Calculated properties

r²SCAN gives C2Sc3Se2Y (P3m1, No. 156) a N(E) within ~0.2 eV of EF of 0.044 states/eV per atom.

GGA-PBEsol predicts that Cd4SnTe5 (R-3m, No. 166) (constrained to the Pb4SnTe5 lattice) has a N(E) within ~0.2 eV of EF of 0.248 states/eV per atom.

AM05 gives NSc2Ti (Immm, No. 71) (constrained to the Sc2ZrN lattice) a N(E) within ~0.2 eV of EF of 0.918 states/eV per atom and a mean magnitude of the group velocity on the Fermi surface of 2.125 10⁵ m/s.

r²SCAN gives CuInSc2 (P4/mmm, No. 123) (constrained to the Sc2AuIn lattice) a N(E) within ~0.2 eV of EF of 0.716 states/eV per atom, a mean magnitude of the group velocity on the Fermi surface of 3.695 10⁵ m/s, a polarization-averaged intraband plasma energy of 4.011 eV, an ab-plane unscreened plasma frequency of 4.181 eV, a Drude plasma energy ħω_p along the c axis of 3.647 eV and a mean ρ0 × λ over crystal directions of 13.87 10⁻¹⁶ Ω m².

r²SCAN gives AuGa2Mg4Pt3 (C2, No. 5) (+3% biaxial strain in (001), no Poisson relaxation) a N(E) within ~0.2 eV of EF of 0.301 states/eV per atom, a ΔE vs. the undeformed cell of 23.24 meV per atom and an average in-plane stress (tensile positive) of 6.452 GPa.

rev-vdW-DF2 predicts that ordered HfSe1.5Te0.5 (Cm, No. 8) (under 8 GPa pressure) has a N(E) within ~0.2 eV of EF of 0.173 states/eV per atom.

r²SCAN predicts that P3PdSi2 (Imm2, No. 44) has a N(E) within ~0.2 eV of EF of 0.124 states/eV per atom, a polarization-averaged intraband plasma energy of 2.123 eV and a mean ρ0 × λ over crystal directions of 57.69 10⁻¹⁶ Ω m².

r²SCAN predicts that AgSn2 (Fm-3m, No. 225) (+1.6% biaxial strain in (111), no Poisson relaxation) (remark: doubtful) has a N(E) within ~0.2 eV of EF of 0.512 states/eV per atom and a mean magnitude of the group velocity on the Fermi surface of 10.66 10⁵ m/s.

HLE17 gives L12 GeNi3 a N(E) within ~0.2 eV of EF of 0.575 states/eV per atom and a mean magnitude of the group velocity on the Fermi surface of 1.492 10⁵ m/s.

TM gives AuCuHf (P4/nmm, No. 129) (constrained to the HfPdCu lattice) a N(E) within ~0.2 eV of EF of 0.438 states/eV per atom.

MS2 gives ordered CGe0.5Si3.5 (Imm2, No. 44) a N(E) within ~0.2 eV of EF of 0.037 states/eV per atom.

GGA-PBEsol gives NbSe4Zr (I-4m2, No. 119) a N(E) within ~0.2 eV of EF of 0.392 states/eV per atom, a VRH shear modulus G of 45.18 GPa, an E_Hill of 109.2 GPa, an elastic stiffness constant C11 of 234.9 GPa, an elastic stiffness constant C12 of 24.43 GPa and an elastic stiffness constant C13 of 13.26 GPa.

AM05 predicts that In2Pt3W (P4/mmm, No. 123) (constrained to the WNi3In2 lattice) has a N(E) within ~0.2 eV of EF of 0.528 states/eV per atom.

When Al (Fm-3m) is measured, the plasma energy is 15.3 eV (Drude fit to optical data), the plasma energy is 12.5 eV (Drude fit to optical data), the plasma energy is 12.5 eV (by fitting optical data) and the product of resistivity and mean free path is 7.6 10⁻¹⁶ Ω m² (single crystal, by Fuchs' model, residual resistivity against thickness). BEEF-vdW predicts that hcp Al (P63/mmc) has a N(E) within ~0.2 eV of EF of 0.412 states/eV per atom, a mean magnitude of the group velocity on the Fermi surface of 14.96 10⁵ m/s, a polarization-averaged intraband plasma energy of 12.69 eV, an ab-plane unscreened plasma frequency of 12.43 eV, a Drude plasma energy ħω_p along the c axis of 13.18 eV and a mean ρ0 × λ over crystal directions of 4.796 10⁻¹⁶ Ω m².

PBEsol+SOC predicts that Co2Si (P-62m) has a N(E) within ~0.2 eV of EF of 0.895 states/eV per atom, a maximum local spin moment of 1.062 Bohr magnetons and a largest orbital moment magnitude on any atom of 0.059 Bohr magnetons.

HSE gives CuNiZn2 (P4/mmm, No. 123) a N(E) within ~0.2 eV of EF of 0.293 states/eV per atom and a mean magnitude of the group velocity on the Fermi surface of 8.062 10⁵ m/s.

HSE12 predicts that Mo5W3 (P4/mmm) has a N(E) within ~0.2 eV of EF of 0.356 states/eV per atom.

GGA-PBEsol predicts that CoNi2Si3Zr3 (P-62m, No. 189) has a N(E) within ~0.2 eV of EF of 0.552 states/eV per atom, a VRH shear modulus G of 87.09 GPa, an E_Hill of 224.9 GPa, an elastic stiffness constant C11 of 277.8 GPa, an elastic stiffness constant C12 of 106.0 GPa and an elastic stiffness constant C13 of 148.3 GPa.

GGA-PBEsol predicts that Ta7Pt (I4/mmm) (-1.5% uniaxial strain along [100], other dimensions held) has a N(E) within ~0.2 eV of EF of 0.664 states/eV per atom, a ΔE vs. the undeformed cell of 4.341 meV per atom and a uniaxial stress (tension positive) of -5.436 GPa.

PBEsol+SOC predicts that Cu3Ni (Pmmm, No. 47) has a N(E) within ~0.2 eV of EF of 0.525 states/eV per atom.

r²SCAN-L gives Rh2TiZn (Pmmm, No. 47) a N(E) within ~0.2 eV of EF of 0.289 states/eV per atom and a mean magnitude of the group velocity on the Fermi surface of 2.406 10⁵ m/s.

TPSS gives NiPtZnZr (I-4m2, No. 119) a N(E) within ~0.2 eV of EF of 0.643 states/eV per atom and a mean magnitude of the group velocity on the Fermi surface of 4.499 10⁵ m/s.

MS1 predicts that Ba2CuLi (P4/mmm, No. 123) has a N(E) within ~0.2 eV of EF of 0.946 states/eV per atom.

HSE predicts that Y2Pt3Cu (R-3m) has a N(E) within ~0.2 eV of EF of 0.424 states/eV per atom.